When ordered In₀.₅Ga₀.₅Te [P3m1] (-2.4% isotropic strain within the (0001) plane) is calculated with PET-OMat-S+D3(BJ) (machine-learned potential), the volume is 31.3 Å^3/atom.
When ScSH [P-6m2] is calculated with PBE0, the volume is 12.3 Å^3/atom.
When Ga₂Au₂CaSr [P3̄m1] (uniaxial [11̄00] strain of +0.75%) is calculated with HISS, the volume is 23.4 Å^3/atom.
We ran SevenNet-0 (machine-learned potential) on ZnHg₃STe₃ [R3m] (+1.2% isotropic strain within the (112̄0) plane) and found that its volume is 32.9 Å^3/atom.
We ran PET-MAD-S 1.6 (machine-learned potential) on PtPd2Cd [P4/mmm] and found that its volume is 15.9 Å^3/atom.
When ordered AlP₀.₅As₀.₅ [P4̄m2] (at p = 1 GPa) is calculated with r²SCAN, the volume is 21.4 Å^3/atom.
When IrMo₂Si₃ [P4/mmm] is calculated with PET-OMat-S (machine-learned potential), the volume is 13.8 Å^3/atom.
We ran PET-OMAD-S (machine-learned potential) on HgO [R3m] and found that its volume is 16.7 Å^3/atom. As measured, HgO (Imm2) has a volume of 16.13 Å³/atom (diffraction).
We ran r2SCAN+SOC on Al₄Rh₂MoNb [P4̄m2] and found that its volume is 15.0 Å^3/atom.
When Sr2AgAuAsPO8 [Amm2] is calculated with GGA-PBEsol, the volume is 14.5 Å^3/atom.
When AlZn₄Ag₂Si [P6̄m2] is calculated with r2SCAN+SOC, the volume is 16.5 Å^3/atom.
When Ag2CuAuGa8 [I4/mmm] is calculated with r2SCAN+rVV10, the volume is 18.0 Å^3/atom.
When Cu₂NiNb [P4mm] is calculated with MACE-MPA-0 (machine-learned potential) (remark: doubtful: it relaxed to a cell whose proportions differ from the given one's by over 8%), the volume is 13.4 Å^3/atom.
When Co₂NiSiGe [P6̄m2] (at p = 3 GPa) is calculated with revTPSS, the volume is 11.7 Å^3/atom.
When LaRuGeSi2 [Fmm2] is calculated with r2SCAN+SOC, the volume is 18.7 Å^3/atom.
We ran r2SCANh on Ca₂BaP₂ [P3̄m1] (uniaxial [112̄0] strain of +3%) and found that its volume is 31.2 Å^3/atom.
When Ta₂O₅ [C2/m] is calculated with r²SCAN (remark: doubtful: a label or description may not fit the structure that was computed), the volume is 17.5 Å^3/atom. Experiment gives Ta2O5 (Pmmm) a volume of 12.73 Å³/atom (diffraction).
When MnCu5 [Cmmm] is calculated with GGA-PBEsol, the volume is 11.7 Å^3/atom.
We ran HSE on Ti₄Mg₂CN [P3̄m1] and found that its volume is 14.8 Å^3/atom.
When Bi₂Cd₂Ra [P3̄m1] is calculated with PET-MAD-S 1.6 (machine-learned potential), the volume is 36.4 Å^3/atom.
We ran WC on MgCdS2 [R3m] (+0.5% uniaxial strain along [0001]) and found that its volume is 24.0 Å^3/atom.
We ran GGA-PBEsol on CuSi [Immm] and found that its volume is 13.7 Å^3/atom.
We ran rigid-ion Morse (force field) on Mg3ZnO4 [P-43m] (at 4 GPa) and found that its volume is 11.7 Å^3/atom.
We ran HSE on Ir₄EuSrGe₄ [Cmmm] and found that its volume is 18.7 Å^3/atom.